Simulation summary

When HgPbS$_2$ (space group #12) is calculated with DFT-LDA, the volume per atom is 22.1 Å³ per atom.
When Cd$_2$K$_3$Cl$_7$ (space group #139) is calculated with vdW-DF-C09, the volume per atom is 27.5 Å³ per atom.
When TiOsIn2 (space group F-43m) is calculated with CAM-B3LYP, the volume per atom is 17.2 Å³ per atom.
When Hg$_5$S$_3$SeTe (space group #160) is calculated with MACE-MPA-0 (machine-learned potential), the volume per atom is 29.8 Å³ per atom.
We ran optB88-vdW on SrCaTe2 (space group R-3m) and found that its volume per atom is 34.9 Å³ per atom.
When BiIn (space group #129) ((001) biaxial strain, ε = +0.8%) is calculated with rev-vdW-DF2, the volume per atom is 31.7 Å³ per atom. Measurements on unstrained BiIn (P4/nmm) find a volume of 29.88 Å³/atom (diffraction).
We ran r2SCAN meta-GGA on PtS (space group #131) and found that its volume per atom is 18.7 Å³ per atom. Experimentally, PtS (P42/mmc) has a volume of 18.36 Å³/atom (diffraction).
We ran HSE06+D3(BJ) on PtNO$_2$F$_6$ (space group #65) (at 6 GPa) and found that its volume per atom is 11.2 Å³ per atom.